Simulation summary

We ran PBE+D3(BJ) on NbSe4W (P-6m2, No. 187) ((0001)-plane biaxial strain: -2.4%) and found that its mean atomic volume is 19.7 Å^3/atom.
We ran DFT-PBEsol on B1 lithium chloride (-1.6% [001] uniaxial strain) and found that its lowest optical phonon frequency at Γ (imaginary shown as negative) is 197.3 cm^-1, its mean electronic dielectric constant ε_∞ is 3.093, its isotropically averaged refractive index n(λ → ∞) is 1.759 and its optical birefringence (extraordinary minus ordinary) is -0.006. In the lab, unstrained LiCl (Fm-3m) shows a refractive index of 1.662 (at 589.3 nm, immersion method). In the lab, unstrained LiCl (NaCl type, Fm-3m) shows an electronic permittivity of 2.7 (infrared reflectivity oscillator fit).
We ran DFT-r2SCAN on ZnV2O6 (zinc metavanadate) (C2, No. 5) ((001)-plane biaxial strain: +0.8%) (remark: doubtful: this method may have relaxed the cell to another structure than the given one) and found that its calculated direct band gap is 2.809 eV. In the lab, unstrained ZnV2O6 (C2/m) shows a smallest direct gap of 2.6 eV (powder, diffuse reflectance).
We ran PW91 on MgNi3O4 (R-3m, No. 166) (under 6 GPa pressure) and found that its max. atomic spin moment m_s is 1.333 μB.
When NbO2 (niobium dioxide) (I41/a, No. 88) ((001)-plane biaxial strain: +1.5%) is calculated with HSE03, the calculated direct band gap is 1.302 eV.
We ran MACE-MPA-0 (machine-learned potential) on InN3Sc2 (P-3m1, No. 164) and found that its bulk modulus K is 175 GPa.
When Ge4PbSi2Sn (Fmm2, No. 42) is calculated with DFT (LDA), the mean atomic volume is 24.2 Å^3/atom.
When AlGa2P3 (I-4m2, No. 119) is calculated with MACE-MPA-0 (machine-learned potential), the energy per atom referenced to the C222 atomic arrangement is -1.153 meV atom⁻¹.
We ran DFT-PBEsol on an isolated sheet of CaHI (calcium hydride iodide) and found that its geometric thickness (center to center of the outermost atoms) is 5.510 angstrom, its cell length a is 3.963 angstrom and its average distance from the I site to its 8 nearest neighbors is 3.300 angstrom.
When B2FeNi (Pmc21, No. 26) ((001)-plane biaxial strain: +0.75%) is calculated with DFT-PBEsol, the mean atomic volume is 7.7 Å^3/atom.
When Cd3Y (Fm-3m, No. 225) (under 3 GPa pressure) is calculated with DFT-PBEsol, the DOS within ~0.2 eV of E_F is 0.311 states/eV per atom and the mean Fermi speed is 8.528 10⁵ m/s.
We ran BLYP+D3 on CaCu2O4 (I41/a, No. 88) and found that its electron band mass is 2.89 m_0.
We ran DFT-PBEsol on Hf2ZrNbO8 (P-4m2) (+2.4% biaxial strain in the (001) plane) (remark: doubtful: the average over energy may be far from the value at the Fermi level itself, and can even change the other way) and found that its DOS within ~0.4 eV of E_F is 0.250 states/eV per atom.
When Ni (nickel) is calculated with DFT-PBEsol, the Debye temperature from elastic constants is 512.5 K. When Ni (Fm-3m) is measured, the Debye temperature is 456 K (bulk).
We ran DFT-PBEsol on zinc-blende MgSe (F-43m) and found that its mean atomic volume is 26.1 Å^3/atom.
When MgZrO3 (magnesium zirconate) (P4mm, No. 99) is calculated with DFT-HSE06, the calculated direct band gap is 4.237 eV.